| Formula | Space group | System | Theory | Remark | Result | expt. |
|---|---|---|---|---|---|---|
| Ge2SeS | No. 26 | - | PBEsol | - | density 5.147 g/cm³; mean distance to the nearest neighbour 2.492 Å; lattice constant a 3.725 Å; lattice constant b 5.712 Å; lattice constant c 7.770 Å; mean distance from the Ge site to its first shell of neighbours 2.889 Å | - |
| MnFePtNi | No. 47 | (001)-plane biaxial strain: +0.5% | PBE | - | volume 13.2 Å³ per atom | - |
| SnCuO2 | - | sheet, +1.2% uniaxial strain in its plane, at right angles to a shortest lattice vector | revPBE+D3(BJ)+U | doubtful | density of states within about 0.2 eV of the Fermi level 0.313 states/eV per atom | - |
| Y2NF2Br | No. 187 | - | PBEsol | - | computed band gap 2.42 eV | - |
| Sc4InN5 | No. 12 | (001) in-plane biaxial strain of +2%, no out-of-plane cell relaxation | r2SCAN | - | mean electron effective mass 0.44 electron masses | - |
| Sc2Te3 | No. 166 | - | LDA | - | volume 28.0 Å³ per atom | Sc2Te3 (Fddd): volume = 29.41 Å³/atom (298 K, diffraction) |
| CaZnTe2 | No. 166 | - | PBEsol | - | formation energy -0.81 eV per atom | - |
| TiPd2Zn | No. 225 | - | PBEsol | - | formation energy -0.59 eV per atom | - |
| Na6SiWO8 | P2 | -1% biaxial strain in the (100) plane | r2SCAN | - | mean electron effective mass 3.46 electron masses | - |
| HfSiO4 | No. 216 | - | LAK | without LO-TO splitting | highest zone-center phonon frequency 1099 cm⁻¹ | HfSiO4 (I41/amd): highest zone-centre phonon = 1018 cm⁻¹ (Raman spectroscopy) |
| TaPI | No. 187 | [11-20]–[1-100] shear strain: +1.5% | r2SCAN+D3(BJ) | - | mean distance to the nearest neighbour 2.616 Å; shortest distance from Ta to its first shell of neighbours 2.419 Å; longest distance from Ta to its first shell of neighbours 2.824 Å | - |
| CaCeRu2O6 | R32 | at 2 GPa | PET-OMat-S (machine-learned potential) | - | volume 11.7 Å³ per atom | - |